First-principles data

Stillinger-Weber (force field) predicts that ordered CdS$_{0.25}$Se$_{0.25}$Te$_{0.5}$ [Cm, #8] has a volume of 29.9 Å³/atom.

SevenNet-0 (machine-learned potential) predicts that GaMn [Pm$\bar{3}$m, #221] has a volume of 14.1 Å³/atom.

SevenNet-l3i5+D3(BJ) (machine-learned potential) predicts that HgMg3Te4 [Amm2] (-1% uniaxial strain along [001]) has a volume of 33.6 Å³/atom.

HSE06 predicts that MoO$_{3}$ [P6$_{3}$22, #182] has a volume of 11.7 Å³/atom. As measured, MoO3 (Pnma) has a volume of 12.68 Å³/atom (293 K, diffraction).